First-principles data

We ran GGA-PBE on a (11-20)-oriented rhombohedral Pb2CGe surface (space group R3m, #160) (6.2 Å film) (remark: doubtful: the cells may differ in a second way, such as a distortion that only some of them made, so their differences needn't come from the stated change) and found that its WF is 3.45 eV.

We ran r²SCAN on a (111)-oriented Ge-I surface (16.4 Å film, hydrogen-capped) and found that its electron affinity (EA) is 3.88 eV.

We ran GGA-PBEsol on a neutral gallium vacancy (V_{Ga}) in tetragonal SrLaGaO4 (space group I4mm, #107) (35-atom cell) and found that its computed widest DOS gap near the Fermi level E_F is 3.028 eV and its computed energy gap between occupied and unoccupied states is 0.000 eV.

When a (100)-oriented orthorhombic Ni3Fe surface (space group Pmmn, #59) (8.0 Å film) is calculated with GGA-PBE, the electronic DOS in a window of about ±0.2 eV centered on the Fermi energy is 1.021 states/eV per atom, the spin polarization ratio near the Fermi energy is -68.36 % and the largest atomic spin magnetic moment is 2.994 μ_B.

When ZrGeO4 (space group I41/a) is calculated with r²SCAN, the computed electronic band gap is 4.54 eV.

When a (110)-oriented orthorhombic TaMoCo2 surface (space group Pmmm, #47) (8.6 Å film) is calculated with GGA-PBEsol, the mean NN distance is 2.505 Å, the slab thickness d between the centres of the outermost atoms is 6.583 Å and the minimum atomic pair distance r_min is 2.482 Å.

When triclinic ordered Si1.25Ge1.75N4 (space group P1, #1) is calculated with SevenNet-0 (machine-learned potential), the enthalpy of formation is -0.54 eV per atom.

When a (010)-oriented monoclinic BeZnSTe surface (space group Cm, #8) (3.9 Å film) is calculated with GGA-PBEsol, the electron affinity (EA) is 2.89 eV.

We ran HSE06@PBE on the (100) surface of Na3HF2 (space group C2/m) (5.0 Å film) and found that its electron affinity (EA) is 0.93 eV.

We ran GGA-PBEsol on Al substituting for Si (site 1 of 4) in ZrTi2PtSi4 (space group Pm) (1 in 16) and found that its substitution energy is 0.17 eV.

When gallium replacing aluminum (Ga_{Al}) in rhombohedral AlF3 (1 in 8) is calculated with HSE06@PBE, the computed widest DOS gap near the Fermi level E_F is 9.460 eV and the computed energy gap between occupied and unoccupied states is 9.460 eV. When undoped AlF3 (R-3c) is measured, the band gap is 11.0 eV (approximate value).

When a neutral boron vacancy (V_{B}) (next to 2 As and 2 P) in tetragonal B3P2As (space group I-4m2, #119) (30-atom cell, from the pure elements) is calculated with MS2 (remark: doubtful: it includes the strain energy of another functional's geometry), the E_f is 3.74 eV.

We ran GGA-PBE on rock salt YN (space group Fm-3m, #225) and found that its K_0 is 159 GPa.

When InTe (space group P63/mmc) is calculated with r2SCAN+rVV10, the computed electronic band gap is 0.66 eV. Experiment gives InTe (P63/mmc) a band gap of 2.1 eV (film, 1 layer, scanning tunnelling spectroscopy).

When hexagonal TiCo6Si2Ge4 (space group P-6m2, #187) is calculated with GGA-PBEsol, the V/N is 12.1 Å³ per atom.

When monoclinic Hf4CN3 (space group C2/m, #12) is calculated with r²SCAN, the lattice parameter a is 10.65 Å, the lattice parameter b is 3.212 Å, the cell length c is 5.566 Å and the conventional-cell β is 99.96 deg.

We ran revTPSS on cubic AlN (space group F-43m, #216) and found that its hole effective mass (harmonic mean over directions) is 0.636 m_0.

We ran AM05 on a neutral aluminum vacancy (V_{Al}) (site 3 of 4) in triclinic BAlSbAs (space group P1, #1) (48-atom cell) and found that its computed energy gap between occupied and unoccupied states is 0.000 eV.

We ran r²SCAN on tetragonal TiRuRhAl (space group P4mm, #99) and found that its lattice parameter a is 3.049 Å, its cell length c is 5.985 Å, its density is 8.321 g cm⁻³, its mean NN distance is 2.607 Å and its mean interatomic distance between rhodium and its 14 nearest neighbouring atoms is 2.809 Å.

When a 2D sheet of hexagonal BN (space group P-6m2, #187) (3 layers) is calculated with HSE06@PBE, the ionization energy is 6.59 eV.

We ran GGA-PBE on aluminum replacing silicon (Al_{Si}) (next to 2 Ge and 6 Pt) in monoclinic ordered PtGe0.5Si0.5 (space group Pm, #6) (25% Al) and found that its electronic DOS in a window of about ±0.4 eV centered on the Fermi energy is 0.246 states/eV per atom.

We ran PET-OMat-S (machine-learned potential) on a neutral Co-on-Si antisite (site 1 of 2) in CoPtSi2 (space group Pmn21) (32-atom cell, from the pure elements) and found that its E_f is 2.12 eV.

We ran LDA on chalcopyrite AgInTe2 and found that its K_0 is 53 GPa. Experimentally, it has a bulk modulus of 29.6 GPa (chalcopyrite).

We ran r²SCAN on the (001) surface of RhGe (space group Pnma) (9.7 Å film) and found that its electronic DOS in a window of about ±0.2 eV centered on the Fermi energy is 0.535 states/eV per atom.